First-principles data

Al2Ga2PAs3 [Pmm2]
functional: DFT-PBEsol
average volume per atom: 22.1 Å³ per atom

Hf2Rh6C [Fm-3m]
functional: MACE-MPA-0 (machine-learned potential)
average volume per atom: 14.4 Å³ per atom

IrPtGe [F-43m]
functional: DFT-PBEsol
average volume per atom: 15.9 Å³ per atom

SbGa2B2P5 [R3m], pressurized to 1.5 GPa
functional: PET-MAD-S 1.6 (machine-learned potential)
average volume per atom: 17.7 Å³ per atom

Sc6P3TeSe2 [C2/m]
functional: DFT-PBEsol
average volume per atom: 19.7 Å³ per atom

In3GaAl2N6 [P3m1]
functional: DFT (LDA)
average volume per atom: 12.7 Å³ per atom

2H-WS2 [P63/mmc], +1% biaxial strain in the (0001) plane
functional: rev-vdW-DF2
average volume per atom: 18.3 Å³ per atom
measured: unstrained WS2 (P63/mmc): volume 17.68 Å³/atom (diffraction)

Pb5ZnS5Te [Cm]
functional: DFT-r2SCAN
average volume per atom: 27.9 Å³ per atom

LiGeSb [P63mc]
functional: DFT-r2SCAN
average volume per atom: 24.2 Å³ per atom

TaNbAs2P2 [P-1]
functional: DFT-r2SCAN
average volume per atom: 17.2 Å³ per atom

WMo5 [P-3m1]
functional: TPSS
average volume per atom: 15.7 Å³ per atom

Zn3SnO [Pm-3m]
functional: PET-OMat-S (machine-learned potential)
average volume per atom: 16.4 Å³ per atom